* AuCuIn2O4 (P-6m2), at 4 GPa: r²SCANh theoretical smallest valence-to-conduction band gap at the same k-point 2.279 eV
* LaTeO₃F (P-1): DFT-PBEsol theoretical smallest valence-to-conduction band gap at the same k-point 3.610 eV
* HfZnCu₂S₄ (I-42m), biaxially strained by -0.8% in the (001) plane: hybrid DFT (HSE06) theoretical smallest valence-to-conduction band gap at the same k-point 2.423 eV
* TlPF₆ (R-3m): hybrid DFT (HSE06) theoretical smallest valence-to-conduction band gap at the same k-point 7.422 eV
* Al₅AsSb₄ (R3m), pressure: 6 GPa: HSEsol theoretical smallest valence-to-conduction band gap at the same k-point 1.352 eV
* ellisite (Tl₃AsS₃): optB88-vdW theoretical smallest valence-to-conduction band gap at the same k-point 1.137 eV
* Pt₂Ti₂GeSi (R3m), biaxially strained by -3% in the (0001) plane: DSH+SOC theoretical smallest valence-to-conduction band gap at the same k-point 1.938 eV
* Al₅P₃As₂ (Imm2), pressure: 2 GPa: TASK theoretical smallest valence-to-conduction band gap at the same k-point 2.338 eV
* RbAuC2 (P4/mmm), -1.5% uniaxial strain along [001]: hybrid DFT (HSE06) theoretical smallest valence-to-conduction band gap at the same k-point 2.969 eV
* AlN, biaxially strained by -2.4% in the (11-20) plane: DFT (r2SCAN) theoretical smallest valence-to-conduction band gap at the same k-point 5.090 eV; vs experimental value: unstrained AlN (2H, P63mc): band gap 6.2 eV (300 K)
* HfPbSc₂O₆ (R3): hybrid DFT (HSE06) theoretical smallest valence-to-conduction band gap at the same k-point 4.301 eV, Hill-averaged shear modulus G_H 67.46 GPa, modulus of elasticity (Hill average) 176.6 GPa, C11 282.0 GPa, C12 137.7 GPa, C13 91.34 GPa
* hexagonal LiO, -1.5% [11-20] uniaxial strain: DD-RSH-CAM theoretical smallest valence-to-conduction band gap at the same k-point 6.957 eV; vs experimental value: unstrained LiO (P63/mmc): optical gap 3.0 eV (powder, 295 K, UV/Vis diffuse reflectance)
* smithsonite (ZnCO₃): DD-RSH-CAM theoretical smallest valence-to-conduction band gap at the same k-point 9.270 eV
* At₂Cl (C2), in the At₂Br lattice: HSE06+D3(BJ) theoretical smallest valence-to-conduction band gap at the same k-point 1.244 eV
* SbClBr₂ (P1): SOGGA11 theoretical smallest valence-to-conduction band gap at the same k-point 3.294 eV
* Be₅Se₂Te₃ (I-4m2), pressure: 12 GPa: DFT (LDA) theoretical smallest valence-to-conduction band gap at the same k-point 1.332 eV
* half-Heusler ZnLiAs, pressure: 1.5 GPa: B1WC theoretical smallest valence-to-conduction band gap at the same k-point 1.668 eV; vs experimental value: ZnLiAs (F-43m) at ambient pressure: band gap 1.51 eV
* RbBaAs (P63/mmc), on the lattice of KBaAs: evGW@r²SCAN theoretical smallest valence-to-conduction band gap at the same k-point 1.814 eV
* IrSbP (P2₁/c), ε_biax = +3% in the (001) plane, all other strains zero: DFT (LDA) theoretical smallest valence-to-conduction band gap at the same k-point 0.773 eV
* RbB₂NbO₆ (R-3): DD-r²SCANH theoretical smallest valence-to-conduction band gap at the same k-point 5.333 eV
* Tl₂LaKI₆ (R3): GW (G0W0@r²SCAN) theoretical smallest valence-to-conduction band gap at the same k-point 4.992 eV
* Cu₂B₂S₃Se (C2), biaxially strained by +2% in the (001) plane: DD-RSH-CAM theoretical smallest valence-to-conduction band gap at the same k-point 2.998 eV
* Mg2Cd2STe3 (Cm), -3.6% biaxial strain in the (001) plane: optB88-vdW theoretical smallest valence-to-conduction band gap at the same k-point 1.073 eV
* Al3PAsSb (C2221), at 4.5 GPa: DFT-PBEsol theoretical smallest valence-to-conduction band gap at the same k-point 1.043 eV